LiY2Si2 (P4/mbm)
functional: r2SCAN
shear modulus: 48 GPa
elastic modulus: 117 GPa

Pb6Te5(111) slab (C2/m)
functional: r2SCAN+rVV10
surface energy per unit area: 0.34 J/m^2

Ta4W (I4/m)
functional: r2SCAN+rVV10
formation energy per atom: -0.05 eV/atom

antifluorite K2O (Fm-3m), (111) surface
functional: r2SCAN+rVV10
ionisation energy: 2.09 eV

Sc4AsS3 (I4/mmm)
functional: isotropic Eliashberg theory in r2SCAN
r2SCAN superconducting transition temperature from isotropic Eliashberg theory: 1.6 K

Ni3Sn4 (C2/m)
functional: PBEsol
K0: 116 GPa

ThPd4 (Imma), gap: HSE06
functional: Meep, on r2SCAN
mask-induced best-focus difference between two pitches: 11.2 nm
contrast for dense lines and spaces on the mask: 91.8 %

Ca5Au4 (P2_1/c)
functional: r2SCAN+rVV10
hyperbolic bandwidth: 0.00 eV
CIE 1976 a,b chroma: 10
lightness index L*: 88
a*: -5
yellowness (b*): 9
minimum plasma frequency over polarization directions: 2.59 eV

stannite CuZn2GaS4
functional: HSE06
lattice thermal conductivity along the most conductive direction at 300 K from the Boltzmann transport equation with HSE06: 15.52 W/(m·K)
κL enhancement of the isotopically pure crystal over natural abundance at 300 K in HSE06: 1.4 %

Cu2CdGeSe2S2 (C2)
functional: AMSET without the carriers' screening of phonons (r2SCAN's bands fitted to HSE06's, with spin-orbit coupling)
electron mobility at 600 K (AMSET): 253 cm²/Vs
(S²σ)_max (n-type, T = 600 K, AMSET): 7.2 μW/(cm K²)
S (AMSET, ne = 10¹⁹ cm⁻³, T = 600 K): -160 μV K⁻¹
zT_max (n-type, 600 K, assumed κ_lat): 0.35
AMSET-calculated n-type mobility at 600 K along the axis with the second-highest mobility: 243 cm²/Vs
inverse electron lifetime due to polar phonons in the impurity-free crystal at 600 K: 39.5 per ps

sanmartinite (ZnWO4)
functional: HSE06
calculated min. direct gap: 4.43 eV

Ba4Ta2O9 (P6_3/m)
functional: r2SCAN
formation energy per atom: -3.23 eV/atom

Na5SbO5 (C2)
functional: r2SCAN
crystal density: 3.64 g/cm^3
atomisation energy per atom: 3.71 eV/atom

orthorhombic ZnGeN2 (Pna21)
functional: r2SCAN+D4
atomic volume: 11.3 Å³ per atom
experiment: volume = 11.40 Å³/atom (diffraction)

V2IrC (P63/mmc)
functional: r2SCAN
crystal density: 11.16 g/cm^3
ΔE vs. competing phases: 11 meV per atom
atomisation energy per atom: 6.62 eV/atom
N(EF): 0.62 per eV per atom

beta-Ga2Se3 (Cc)
functional: r2SCAN+rVV10
lattice contribution to the thermal conductivity along a at 300 K (Boltzmann transport, r2SCAN functional): 5.62 W/(m·K)
κ_lat,b (300 K, BTE, r2SCAN): 4.30 W/(m·K)
κL along c at 300 K (r2SCAN-BTE): 6.18 W/(m·K)
Λ at κ_cum/κL = 0.5 (r2SCAN phonon BTE, 300 K): 74.2 nm
Tr(κL)/3 of the isotopically pure material at 300 K (BTE, r2SCAN functional): 5.36 W/(m·K)
relative weight of four-phonon processes in the scattering of heat-conducting phonons at 300 K (r2SCAN Boltzmann transport): 9.5 %
experiment: Ga2Se3 (phase not stated): thermal conductivity = 0.5 W/(m K) (298 K); Ga2Se3 (sphalerite, F-43m): thermal conductivity = 0.51 W/(m K) (300 K, lattice part)